Simulation summary

Formula & Space group & System & lab value & Theory & Remark & Result \\
\hline
Ir$_4$N & Pm-3m, no. 221 & - & - & SevenNet-l3i5 (machine-learned potential) & - & volume 13.6 Å³ per atom \\
AlInO$_{6}$W & P312, No. 149 & -2% (10$\bar{1}$0) biaxial strain & - & PBE0 & - & theoretical electronic band gap 4.46 eV \\
AlCdSbSe & R3m, no. 160 & - & - & PBEsol & - & C$_{13}$ 32.05 GPa; C$_{33}$ 95.41 GPa; C$_{44}$ 19.10 GPa; Voigt-Reuss-Hill Poisson ratio ν$_{VRH}$ 0.312; speed of sound (longitudinal, polycrystalline) 4.060 km s⁻¹; speed of sound (shear waves, polycrystal) 2.124 km s⁻¹ \\
CaSnO3 & Cmcm & +1% uniaxial strain along [100] & unstrained CaSnO3 (Pm-3m): volume = 10.97 Å³/atom (diffraction) & r2SCAN & - & volume 12.3 Å³ per atom \\
NiZrTi$_2$ & P4/mmm, no. 123 & on the lattice of Ti2NbNi & - & mBEEF & - & theoretical electronic band gap 0.00 eV \\
SnPd$_2$La & R-3m, no. 166 & - & - & HSE06 & - & bulk modulus B 80 GPa \\
MgAg2SiTe4 & No. 82 & - & - & HSE06 & - & Debye characteristic temperature from elastic data 178.8 K \\
AgNi$_6$Sb & P-6m2, no. 187 & on the lattice of Ni6InSb & - & PBEsol & without LO-TO splitting & highest-frequency Γ mode without LO–TO splitting 262 cm⁻¹ \\
In$_2$BN$_2$As & P3m1, no. 156 & - & - & HSE06 & - & DOS near E$_F$ (about ±0.4 eV) 0.100 states/eV per atom \\
anatase titanium dioxide & - & -2% biaxial strain in the (100) plane & TiO2 (I41/amd): thermal conductivity = 13.9 W/(m K) (film, 345 nm, in the basal plane, 295 K, beam-offset time-domain thermoreflectance), thermal conductivity = 4.3 W/(m K) (film, 345 nm, along c, 295 K, time-domain thermoreflectance); TiO2 (anatase, I41/amd): thermal conductivity = 5.7 W/(m K) (300 nm polycrystalline sputtered film, through-thickness, electrical conductivity below 3 S/m, pulsed light heating thermoreflectance) & r2SCAN & - & minimum optical phonon frequency ω$_{min}$ at the Γ point (imaginary modes negative) 132.5 cm⁻¹; average lattice thermal conductivity at room temperature 12.53 W/m·K; κ$_{lat}$ ⊥ c at room temperature 15.29 W/m·K; c-axis κ$_{lat}$ at room temperature 7.012 W/m·K; mean κ$_{lat}$ of the monoisotopic crystal at room temperature 12.58 W/m·K \\
NbNi2 & Immm & +1.2% biaxial strain in the (001) plane & - & LDA+SOC & - & DOS near E$_F$ (about ±0.2 eV) 0.738 states/eV per atom; Fermi velocity averaged over the Fermi surface 3.550 10⁵ m/s \\
AgNCO & P21/m & - & - & rVV10 & - & minimum optical phonon frequency ω$_{min}$ at the Γ point (imaginary modes negative) 37.91 cm⁻¹ \\
SnCsTeS$_2$ & P1, no. 1 & - & - & r2SCAN & - & static ε$_r$ 9.4 \\
TaNi$_6$Sb & Cmmm, no. 65 & - & - & N12-SX & - & theoretical electronic band gap 0.00 eV \\
MgAg$_2$GeS$_2$Te$_2$ & Fmm2, no. 42 & - & - & PET-OMat-S (machine-learned potential) & - & volume 27.4 Å³ per atom \\
Ge2Si3C2 & R3m & at 2 GPa & - & LDA & - & theoretical electronic band gap 0.00 eV \\